DFT results

When K3B6O10Cl (space group R3m) is calculated with LAK, the unit-cell edge length a is 10.068 Å and the c-axis length is 8.826 Å. When it is measured, a = 10.062, c = 8.836 Å (293 K, diffraction).
When In₂Ba₂Se₅ (space group #61) is calculated with LAK, the formation energy from the elements is -1.51 eV/atom.
When cubic perovskite MnKF₃ (space group #221) is calculated with revPBE, the second-order elastic constant C33 is 85.7 GPa, the second-order elastic constant C44 is 23.2 GPa and the second-order elastic constant C66 is 23.2 GPa. When it is measured, the C44 is 27.27 GPa (perovskite, 293 K, sound velocity).
When A-type Ce₂O₃ is calculated with r2SCAN, the cohesive energy is 6.92 eV/atom.
When α-GaCuO₂ is calculated with revPBE (remark: without LO-TO splitting), the highest Γ-point phonon frequency is 660 1/cm. As measured, GaCuO2 (R-3m) has a highest zone-centre phonon of 729 cm⁻¹ (rhombohedral delafossite, Raman spectroscopy).
We ran B3LYP on LiOH (space group #129) and found that its volume is 9.9 Å3/atom. When it is measured, the volume is 9.08 Å³/atom (diffraction).
We ran BEEF-vdW on perite BiPbO₂Cl and found that its volume is 21.0 Å3/atom. Measurements on it find a volume of 19.49 Å³/atom (diffraction).
We ran SCAN on monoclinic MoO₂ (space group #14) and found that its unit-cell edge length a is 5.530 Å, its length of lattice vector b is 4.868 Å, its c-axis length is 5.632 Å and its beta is 120.15 °. Measurements on it find a = 4.86, c = 2.79 Å (distorted rutile, rutile-type subcell of distorted form, on the paper's own axes).
When CsGeB₃O₇ (space group #33) is calculated with rVV10, the volume is 13.8 Å3/atom. In the lab, CsGeB3O7 (Pna21) shows a volume of 13.69 Å³/atom (293 K, diffraction).
When Sr (space group #225) is calculated with MS2, the unit-cell edge length a is 6.008 Å. As measured, it has a = 6.085 Å (fcc, 298 K).
We ran PBEsol, under hydrostatic pressure on geikielite (TiMgO₃) (space group #148) and found that its B0 is 170 GPa. Experimentally, it has a bulk modulus of 161 GPa (single crystal, high-pressure single-crystal X-ray diffraction).
When Hg₃Tl₂Te₄ (space group #15) is calculated with B3LYP (remark: it relaxed far from the starting structure), the calculated Eg is 2.42 eV. In experiments on it, the optical gap is 0.9 eV (at an unstated temperature).
We ran optB88-vdW on Cu₃Bi₆S₁₀I (space group #62) and found that its formation energy from the elements is -0.38 eV/atom.
When GaVCo₂ (space group #225) is calculated with PBE+D3, the formation energy from the elements is -0.34 eV/atom. When GaVCo2 (Fm-3m) is measured, the formation enthalpy is -113 kJ/mol (at 298 K, by direct synthesis calorimetry).
We ran HSEsol on ZnBa₂Si₂O₇ (space group #15) and found that its calculated smallest valence-to-conduction band separation at the same k-point is 6.07 eV.
When hcp Tl is calculated with OFR2, the volume is 28.9 Å3/atom. In the lab, it shows a volume of 28.04 Å³/atom (5 K, diffraction).
When KAl₃S₂O₁₄H₆ (space group #166) is calculated with r2SCAN, at 300 K with vibrations, the volume is 9.6 Å3/atom. When it is measured, the volume is 9.32 Å³/atom (diffraction).
We ran LDA on Cr₃B₄ (space group #71) and found that its net spin moment is 0.00 μB per atom.
We ran vdW-DF3-opt2 on ZnNa₂Ge₂S₆ (space group #9) and found that its volume is 22.9 Å3/atom. When ZnNa2Ge2S6 (Cc) is measured, the volume is 22.68 Å³/atom (293 K, diffraction).
We ran AM05 on rock-salt YbSe (space group #225) and found that its isotropic shear modulus is 43.6 GPa, its polycrystalline elastic modulus E is 104 GPa, its isotropic Poisson ratio ν is 0.195, its second-order elastic constant C11 is 154 GPa, its second-order elastic constant C12 is 8.7 GPa and its second-order elastic constant C13 is 8.7 GPa.
We ran HSE06 on GaCl₃ (space group #12) and found that its calculated Eg is 5.85 eV.
We ran revPBE+D3 on CeMoO4Cl (space group Pc) and found that its unit-cell edge length a is 9.582 Å, its length of lattice vector b is 5.845 Å, its c-axis length is 7.761 Å and its beta is 90.10 °.
When BiTeI (space group #156) is calculated with BLYP (remark: it relaxed far from the starting structure), the unit-cell edge length a is 4.564 Å and the c-axis length is 11.639 Å. When it is measured, a = 4.31, c = 6.83 Å (CdI2 type (C6)).
We ran B3LYP on PrAlO3 (space group R-3c) and found that its unit-cell edge length a is 5.396 Å and its c-axis length is 13.082 Å. In experiments on it, a = 5.35, c = 13.047 Å (diffraction).